DFT results

FeCoNi2 (Pmm2, orthorhombic), -0.5% uniaxial strain parallel to [001] by MACE-MPA-0 (machine-learned potential) -> V/N 11.2 Å3/atom
Ga4SbN3 (P-43m, cubic) by CHGNet 0.3.0 (machine-learned potential) -> V/N 15.9 Å3/atom
NiCu7 (C2/m, monoclinic), (001)-plane biaxial strain: +2.4% by PET-OMat-S (machine-learned potential) -> V/N 12.0 Å3/atom
Cu3Ag3Sn2 (P4mm, tetragonal), (001)-plane biaxial strain: -1.5% by MACE-MPA-0 (machine-learned potential) -> V/N 17.1 Å3/atom
WMoSe4 (P-6m2, hexagonal), (0001)-plane biaxial strain: +2.25% by optB88-vdW -> V/N 21.8 Å3/atom
Li2GaAlO4 (C2/m), +1% biaxial strain in the (001) plane by r²SCAN -> V/N 8.5 Å3/atom
ScPb2NbO6 (Amm2, orthorhombic) by LAK -> V/N 14.5 Å3/atom
L12 ScAl3 (Pm-3m) by PBEsol -> V/N 16.8 Å3/atom
Ag2SiTeO6 (R3, rhombohedral), (0001)-plane biaxial strain: +1.2% by MACE-MPA-0 (machine-learned potential) -> V/N 13.0 Å3/atom
Hg2TeS (P-4m2) by PBE (remark: doubtful) -> V/N 31.8 Å3/atom
AlYO3 (P3m1, trigonal) by r²SCAN -> V/N 12.2 Å3/atom; vs measured: AlYO3 (P63/mmc): volume 12.34 Å³/atom (diffraction)
zinc-blende InSb (F-43m) by PBE -> V/N 36.1 Å3/atom; vs measured: volume 33.85 Å³/atom (diffraction)
YBa2Cu3O7 (Pmmm, orthorhombic), (001)-plane biaxial strain: +1% by PET-MAD-S 1.6 (machine-learned potential) -> V/N 13.4 Å3/atom; vs measured: unstrained YBa2Cu3O7 (Pmmm): volume 13.24 Å³/atom (diffraction)
PtIr2Al6 (Pmmm, orthorhombic), (001)-plane biaxial strain: -0.5% by PBEsol -> V/N 16.9 Å3/atom
GeScSbSe2Te2 (I-4m2, tetragonal), -1.2% uniaxial strain parallel to [001] by SevenNet-0 (machine-learned potential) -> V/N 28.4 Å3/atom
LaBiAl2O6 (I-42m, tetragonal), -0.75% uniaxial strain parallel to [100] by r²SCAN -> V/N 10.8 Å3/atom
LiZn (Pm-3m, cubic) by RPBE -> V/N 15.2 Å3/atom; vs measured: LiZn (Fd-3m): volume 15.14 Å³/atom (diffraction)
Sr2TiMoO6 (I4/m, tetragonal) by MACE-MPA-0 (machine-learned potential) -> V/N 12.8 Å3/atom
LiBiSe2 (R-3m) by vdW-DF-cx -> V/N 24.1 Å3/atom
LiZn3SbO6 (R-3c, rhombohedral) by SevenNet-l3i5 (machine-learned potential) -> V/N 12.1 Å3/atom
CaSrHfSnO6 (Pmmm, orthorhombic) by MACE-MPA-0 (machine-learned potential) -> V/N 13.8 Å3/atom
Ir5Ni3Ge4 (Pmm2), at 4 GPa by SevenNet-0 (machine-learned potential) (remark: doubtful: it relaxed to a cell whose proportions differ from the given one's by over 8%) -> V/N 13.7 Å3/atom
SnS (P-6m2) by PET-OMat-S (machine-learned potential) -> V/N 25.1 Å3/atom; vs measured: SnS (Pnma): volume 24.31 Å³/atom (diffraction)
NbMo2N3 (P-3m1) by PBEsol -> V/N 10.0 Å3/atom